HfZrN2 in R-3m was studied in DFT-PBEsol, where its total magnetic moment per atom equals 0.00 Bohr magnetons per atom.
Within r²SCAN+U, Lu24Cu23SbO72 in P-1 (remark: the magnetic order is undecided) is found to have a total magnetic moment per atom of 0.02 Bohr magnetons per atom.
Within the study of a defect in HSE06 (with r²SCAN+rVV10's lattice and size correction), a rhenium self-interstitial in triclinic ReTe2 in P-1 is found to have a donor ionisation energy E_C − E_D calculated with HSE06 of 0.66 eV, a HSE06 defect acceptor level above the VBM of 0.36 eV and a deepest defect level from the nearest band edge (HSE06) of 0.36 eV.
A (001) slab of monoclinic Al2W3Si4 in C2 was studied in the study of adsorption in HSE06+D4 (starting from r²SCAN's structures), where its oxygen adsorption energy E_ads at the HSE06-D4 level equals -1.36 eV.
Within r²SCAN+rVV10, stannite Cu2HgGeTe4 in I-42m is found to have a mean atomic volume of 28.2 Å³ per atom.
OsAsSe in P21/c was studied in DFT (r2SCAN), where its total magnetic moment per atom equals 0.00 Bohr magnetons per atom.
rhombohedral MoMg3O6 in R-3 was studied in r²SCAN+U, where its bulk modulus equals 146 GPa.
A (100) slab of tetragonal Mg4CsP3 in P4/mmm (against: water) was studied in HSE06, as a correction to r²SCAN+rVV10, where its HSE06 ionisation potential (IP) equals 5.32 eV and its HSE06 electron affinity equals 3.30 eV.
Within r²SCAN+U, monoclinic FeMnY2O6 in P21/c is found to have a bulk modulus of 186 GPa.
Within DFT (r2SCAN), a (10-10) slab of hexagonal Ni12Ca2As7 in P-6 (slab: large) is found to have a H adsorption energy (r2SCAN) of -0.64 eV, a DFT-r2SCAN CH3 adsorption energy of 0.36 eV and a r2SCAN adsorption energy of H relative to that of CH3 of -1.00 eV.
Within DFT (r2SCAN), Sr2NdTaO6 in P21/c is found to have a bulk modulus of 141 GPa.
Y2Se5O13 in P-1 was studied in r²SCAN+rVV10, where its bulk modulus equals 36 GPa.
cubic CuRh3Sc4 in Im-3m was studied in DFT (r2SCAN), where its mean atomic volume equals 16.6 Å³ per atom.
tetragonal BePd2 in I4/mmm was studied in DFT-PBEsol, where its ΔH_f equals -0.52 eV atom⁻¹.
Within hybrid DFT (HSE06), cubic In31MoP32 in P-43m is found to have a calculated band-gap energy of 0.71 eV.
The sodium interstitial in keatite (SiO2) was studied in DFT (r2SCAN) (remark: may include the filling of a band), where its insertion voltage V_ins (one Na atom added) equals -1.35 V.
orthorhombic Ni7Ge4 in Imm2 was studied in DFT (r2SCAN), where its ΔH_f equals -0.24 eV atom⁻¹.
Within DFT (r2SCAN), Ca3Al2TiSi3O13F2 in Cc is found to have a mean atomic volume of 11.1 Å³ per atom.
Within DFT (r2SCAN), triclinic ordered Hf0.5Zr0.5O2 in P-1 is found to have a bulk modulus of 198 GPa.
Within DFT (r2SCAN), the (111) surface of Pb2Y2O7 in Fd-3m (remark: may be polar) is found to have a γ_surf of 1.03 J/m².
Within DFT (r2SCAN), tetragonal CuGd2 in I4/mmm is found to have a shear elastic modulus of 30 GPa and a tensile modulus of 76 GPa.
Within r²SCAN+rVV10, Co2CuSnGe in Pmma is found to have a density of 9.00 g/cm^3, a formation energy with respect to competing phases of 37 meV atom⁻¹, a crystal binding energy relative to isolated atoms of 4.35 eV atom⁻¹ and a D(E_F) of 0.44 per eV per atom.
monoclinic U(C2O4)2·2H2O in C2/c was studied in hybrid DFT (HSE06), where its calculated band-gap energy equals 3.17 eV.
cubic RhSbSe in P213 was studied in r²SCAN+rVV10, where its ΔH_f equals -0.65 eV atom⁻¹.
Within DFT (r2SCAN), orthorhombic MgGdCsTe3 in Cmcm is found to have a maximum local magnetic moment of 7.03 μ_B, a magnetisation μ_0M of 0.00 T and an energetic preference for ferromagnetism over the lowest-lying alternative ordering of -2 meV per magnetic atom.
Within DFT (r2SCAN), Ti2CCl2 MXene is found to have a calculated band-gap energy of 0.00 eV.
rhombohedral DyKTe2 in R-3m was studied in optB86b-vdW, where its ΔH_f equals -1.43 eV atom⁻¹.
Within DFT (r2SCAN), tetragonal Hg2AgBS4 in I-42m is found to have a ΔH_f of -0.27 eV atom⁻¹.
Bi2OSe2 in P4/nmm was studied in rev-vdW-DF2, where its ΔH_f equals -0.69 eV atom⁻¹.
orthorhombic Sr11Sb10 in Immm was studied in DFT (r2SCAN), where its mean E_vac for a set of vacancies equals 0.38 eV.
orthorhombic Bi2GeO5 in Cmc21 was studied in hybrid DFT (HSE06), where its mean atomic volume equals 14.9 Å³ per atom. Experiment gives it a volume of 14.46 Å³/atom (diffraction).
The (110) surface of ScAlN2 in Pmc21 was studied in DFT (r2SCAN), where its semilocal EA equals 1.13 eV and its VBM depth below vacuum (semi-local functional) equals 4.55 eV.